Calculated properties

| Compound | Space group | System | Theory | Remark | Result | experimental value |
|---|---|---|---|---|---|---|
| Lu2SnSe | R-3m | - | SCAN+rVV10 | doubtful: it includes the strain energy of another functional's geometry | formation enthalpy -1.23 eV/atom | - |
| ZnCdSi2As4 | I-4 | +2% biaxial strain in (100), no Poisson relaxation | PBE0 | - | calculated bandgap 2.03 eV | - |
| SrLi2Te2 | P-3m1 | - | r²SCAN | - | formation enthalpy -1.54 eV/atom | - |
| AgBGeO4 | I-4 | - | GGA-PBEsol | - | electron band mass 0.38 m_e | - |
| Cd2Sn3O8 | C2/m | - | HISS | - | atomic volume 13.4 A^3/atom | - |
| ScPo | P6_3/mmc | - | SCAN | doubtful | mean Fermi velocity ⟨vF⟩ 2.514 10⁵ m/s | - |
| InNb3 | Pm-3n | - | MS-B86bl | - | calculated bandgap 0.00 eV | band gap = 0 eV (a metal, no gap) |
| Sc2TaNbO8 | P2 | - | HSE06 | - | bulk modulus 190 GPa | - |